Calculated properties

PET-OMat-S+D3(BJ) (machine-learned potential) gives ordered Cd0.5Zn0.5S (#46) (-4.5% biaxial strain in the (100) plane) a strain-induced change in total energy of 28.79 meV/atom and an average in-plane stress (σxx + σyy)/2 (tensile > 0) of -4.465 GPa. GW (G0W0 from PBE) predicts that ordered Ga0.25Al0.75N (#156) has a calculated lowest direct bandgap of 4.844 eV. As measured, Ga0.25Al0.75N (alloy, wurtzite, P63mc) has a band gap of 5.25 eV (film, 300 K, deep-UV photoluminescence). DFT (PBE) predicts that Ge2 O8 Si1 Zr1 (#65) (-1.6% biaxial strain in the (001) plane) has a calculated energy band gap of 2.27 eV. DFT (PBE) predicts that ScAlO3 (R32) (-2% biaxial strain in the (0001) plane) has a calculated energy band gap of 4.45 eV. HSE06@PBE predicts that AsI3 (arsenic(III) iodide) (#148) has a calculated energy band gap of 2.70 eV. In experiments on it, the band gap is 2.08 eV (293 K, indirect, optical absorption). optB88-vdW predicts that Ag1 Br5 Li4 (#139) has a conduction-band effective mass of 0.38 m_0. DFT (PBEsol) predicts that Gd1 Ir4 Mg1 (#216) (on the lattice of MgGdNi4) has a N(E) within ~0.2 eV of EF of 0.832 states/eV per atom, a spin polarization near the Fermi level of 4.60 % and a largest local magnetic moment (spin contribution) of 6.751 Bohr magnetons. DFT-LDA gives Ag3 As4 Eu4 In1 (#187) a largest local magnetic moment (spin contribution) of 6.564 Bohr magnetons. r2SCAN meta-GGA gives Ag2Mn2Si2O7 (Ama2) a largest local magnetic moment (spin contribution) of 4.490 Bohr magnetons. r2SCAN meta-GGA gives Mo1 Nb1 Si4 Ti1 V1 (#25) (-1.2% biaxial strain in the (010) plane) a calculated energy band gap of 0.00 eV. WC gives a sheet of HfNbSe4 (+1% uniaxial strain in its plane, at right angles to a shortest lattice vector) a N(E) within ~0.2 eV of EF of 0.438 states/eV per atom, a strain-induced change in total energy of 0.924 meV/atom and a σ2D (uniaxial, tensile positive) of 0.747 N/m. r2SCAN meta-GGA predicts that Ge2Sb2Te5 (GST-225) (#1) (P1 order with 56% unlike pairs) (remark: doubtful: it includes the strain energy of another functional's geometry) has an energy relative to the Cm ordering of 0.216 meV/atom. CHGNet 0.3.0 (machine-learned potential) predicts that Si2CGe (P3m1) (-2.25% uniaxial strain along [0001]) (remark: doubtful: it relaxed to a cell whose proportions differ from the given one's by over 8%) has a strain-induced change in total energy of 2.861 meV/atom and a longitudinal stress in uniaxial tension (+) or compression (−) of -3.041 GPa. DFT (PBEsol) gives Co1 Ni1 W4 (#166) (at 9 GPa) a N(E) within ~0.2 eV of EF of 1.090 states/eV per atom, a spin polarization near the Fermi level of -4.27 % and a largest local magnetic moment (spin contribution) of 0.505 Bohr magnetons. PW91 predicts that Mo2 W1 (#69) has a calculated energy band gap of 0.00 eV. GW (G0W0 from PBEsol) gives wurtzite zinc(II) sulfide (+1.5% uniaxial strain along [0001]) a calculated lowest direct bandgap of 3.292 eV. Experimentally, unstrained ZnS (2H, P63mc) has a band gap of 3.91 eV (2 K, gap at Gamma).